When CdHg2SeTe2 (P3m1, #156) is calculated with PET-OMat-S (machine-learned potential), the heat of formation is -0.3 eV per atom.
When Mg2Bi3As (C2, #5) is calculated with WC (remark: doubtful: it includes the strain energy of another functional's geometry), the heat of formation is -0.1 eV per atom.
We ran hybrid DFT (HSE06) on PbCu2SiSe2Te2 (C2, #5) and found that its mass density is 6.085 g cm⁻³, its ⟨dNN⟩ is 2.493 angstrom, its a is 9.512 angstrom, its c is 6.376 angstrom, its angle β between the conventional lattice vectors a and c is 128.7 deg and its average distance from the Pb site to its 12 nearest neighbors is 3.617 angstrom.
When zinc blende SiGe (+4.5% shear, axes [001] and [110]) is calculated with LDA+SOC, the computed direct gap Eg,dir is 1.115 eV.
When Ag2In4Ni2BiSb3 (C2, #5) is calculated with MACE-MPA-0 (machine-learned potential), the average volume per atom is 22 A^3/atom.
When TaGe (Pnma, #62) is calculated with hybrid DFT (HSE06) (remark: doubtful: it includes the strain energy of another functional's geometry), the heat of formation is -0.1 eV per atom.
We ran DFT-PBEsol on BeZnSe2 (Pmc21) and found that its average high-frequency dielectric constant is 6.668 and its directionally averaged long-wavelength refractive index is 2.582.
We ran DFT (r2SCAN) on Al6Si5 (R-3c, #167) (biaxially strained by -2.4% in the (0001) plane) and found that its average volume per atom is 19 A^3/atom.
When Ti4C2PS (P-6m2, #187) is calculated with DFT-PBEsol, the electron-phonon resistivity at 300 K is 24 μΩ cm.
When Nb2InB2 (Cmmm, #65) is calculated with AM05, the computed VBM–CBM gap is 0.0 eV.
We ran r²SCAN0 on SrAg2Te2 (Fmmm, #69) and found that its computed VBM–CBM gap is 2.2 eV.
We ran DFT-PBEsol on Ag2Ga2STe3 (C2, #5) (under 3 GPa pressure) and found that its computed VBM–CBM gap is 0.7 eV.
When beta-WB (Cmcm, #63) is calculated with optB88-vdW, the average volume per atom is 10 A^3/atom. Experiment gives WB (I41/amd) a volume of 10.27 Å³/atom (diffraction).
When NbTi2AlB (P4/mmm, #123) is calculated with hybrid DFT (HSE06), the average volume per atom is 16 A^3/atom.
When beta-PbO2 (P4_2/mnm, #136) (+1.5% biaxial strain in (110), no Poisson relaxation) is calculated with DFT (LDA) (remark: without LO-TO splitting), the ω_max(Γ) is 630 cm^-1. Measurements on unstrained PbO2 (P42/mnm) find a highest zone-centre phonon of 653 cm⁻¹ (Raman).
We ran DFT (r2SCAN) on Ag2Cu3Al2 (C2/m, #12) (ε_[001] = -3%, uniaxial) and found that its longest Al bond length in the first coordination shell is 3.033 angstrom and its avg. transverse strain εT is 1.445 %.
When YTaN2O (Ima2, #46) is calculated with DFT (r2SCAN), the total (electronic + ionic) dielectric constant is 129.
We ran DFT (r2SCAN) on PbSn3SeS3 (Amm2, #38) and found that its mean bond length at the S site for 6-fold coordination is 2.965 angstrom.
When Al5P4As (I-4m2, #119) (ε_[100] = -1.2%, uniaxial) is calculated with DFT-PBEsol (remark: without LO-TO splitting), the ω_max(Γ) is 471 cm^-1.
When SrMg4SO4 (C2/m, #12) is calculated with DFT-PBEsol, the average volume per atom is 13 A^3/atom.
When Zr2Pt2GaSb (I-42d, #122) is calculated with DFT (LDA), the computed VBM–CBM gap is 1.1 eV.
We ran r²SCAN+rVV10 on NbNi5 (F-43m, #216) (under 6 GPa pressure) and found that its DOS near EF (about ±0.2 eV) is 0.679 states/eV per atom.
We ran DFT (r2SCAN) on InGaAl2P4 (Cm) (-4.5% biaxial strain in the (001) plane, other dimensions held) and found that its lowest optical phonon frequency at Γ (imaginary shown as negative) is 56.16 cm^-1, its average high-frequency dielectric constant is 8.201 and its directionally averaged long-wavelength refractive index is 2.864.
When MnRu3Ga2 (P-3m1, #164) (at the lattice parameters of MnNi3Ga2) is calculated with DFT-PBEsol, the net spin moment is 0.4 μ_B/atom.
When Al5P3BiSb (R3m, #160) is calculated with hybrid DFT (HSE06), the heat of formation is -0.4 eV per atom.
When CuPN2 (I-42d, #122) is calculated with PET-OMat-S (machine-learned potential), the lattice thermal conductivity (κxx + κyy + κzz)/3 at 300 K is 11.05 W/(m K), the in-plane (⊥ c) lattice thermal conductivity at 300 K is 9.368 W/(m K), the phonon thermal conductivity along the c-axis at 300 K is 14.41 W/(m K) and the mean phonon thermal conductivity κph at 300 K, excluding phonon-isotope scattering is 11.09 W/(m K).
We ran DFT (LDA) on CsKAsF6 (P3m1) (remark: doubtful: it relaxed to a cell whose proportions differ from the given one's by over 8%) and found that its DOS near EF (about ±0.2 eV) is 0.480 states/eV per atom.
We ran DFT (r2SCAN) on CrN (P6_3mc, #186) and found that its DOS near EF (about ±0.4 eV) is 0.572 states/eV per atom.
When MgCdZnO3 (P3m1, #156) is calculated with mBJ, the hole effective mass (harmonic mean over directions) is 1.357 m0.
When KHBr2 (I4/mcm) is calculated with DFT (r2SCAN), the lowest optical phonon frequency at Γ (imaginary shown as negative) is 39.21 cm^-1, the average high-frequency dielectric constant is 2.783, the directionally averaged long-wavelength refractive index is 1.668 and the birefringence Δn (ne − no) is -0.181.
When ZrTiS4Br3Cl (P1, #1) is calculated with r²SCAN+D3(BJ), the heat of formation is -1.4 eV per atom.
We ran r²SCAN+D3(BJ) on SrTe (P6_3/mmc, #194) (ε_[11-20] = +2.4%, uniaxial) and found that its computed VBM–CBM gap is 2.2 eV. Experiment gives unstrained SrTe (Fm-3m) a smallest direct gap of 3.6 eV (optical spectroscopy).